Calculated properties

## HfCu2AgSe4 in I-42m
SevenNet-l3i5 (machine-learned potential) results
Hill shear modulus: 12.65 GPa
Young's modulus (Voigt–Reuss–Hill average): 35.24 GPa
elastic stiffness c11: 62.06 GPa
elastic stiffness c12: 47.25 GPa
elastic stiffness c13: 50.89 GPa
elastic stiffness c33: 73.19 GPa

## LiPt8 in I4/mmm, on the lattice of Pt8Cu
r2SCAN meta-GGA results
compression modulus: 234 GPa

## BaPbSn2O6 in Amm2, +1% biaxial strain in the (001) plane
DFT (PBEsol) results
harmonic mean of the directional hole effective masses: 1.330 m_e
strain energy per atom: 2.033 meV atom⁻¹
mean in-plane stress σ_∥ (positive = tensile): 2.489 GPa

## TiZnPb2 in P4/mmm
WC results
remark: without LO-TO splitting
highest optical phonon frequency at Γ: 179 cm⁻¹

## C10H18Br2N4Se2Sn in P-1
HSE12 results
calculated bandgap: 4.73 eV

## Na2Zn2GeSn in P-6m2
SevenNet-l3i5 (machine-learned potential) results
V/N: 21.7 Å3/atom

## WGeO4 in Pnna, +2% biaxial strain in the (001) plane
sX-LDA results
calculated minimum direct energy gap: 1.732 eV

## CH3N3O2S in P-1, +3% uniaxial strain along [001], other dimensions held
r2SCAN+D3(BJ) results
remark: doubtful
harmonic mean of the directional hole effective masses: 5.045 m_e

## Au3Cu in Pmmn
HSE06 hybrid DFT results
V/N: 16.3 Å3/atom
measured: Au3Cu (Pm-3m): volume 15.76 Å³/atom (diffraction)

## Bi4MgO8 in P-1
HSE06+BSE results
median of the energy distribution of optical transitions: 5.178 eV

## SrCaSi4O10 in P1
HSE06 hybrid DFT results
calculated bandgap: 6.80 eV

## iron distannide in Fmmm
r2SCAN meta-GGA results
net spin moment: 0.00 μB per atom

## PtNp in Cmcm, +1% biaxial strain in the (001) plane
DFT (PBEsol) results
density of states within about 0.2 eV of the Fermi energy: 3.853 states/eV per atom
mean Fermi velocity ⟨v_F⟩: 1.009 10⁵ m/s
spin polarisation of the electronic states near the Fermi level: 84.46 %
largest local magnetic moment (spin contribution): 3.375 Bohr magnetons
mean in-plane stress σ_∥ (positive = tensile): 0.954 GPa

## Li14Mn2O9 in P-3
r2SCAN+rVV10 results
net spin moment: 0.40 μB per atom

## C38H22 in P21/c, at 2 GPa
DFT-LDA results
harmonic mean of the directional hole effective masses: 2.608 m_e

## TaK2Br6 in Fm-3m, +1.5% biaxial strain in the (001) plane, other dimensions held
MS2 results
calculated bandgap: 0.00 eV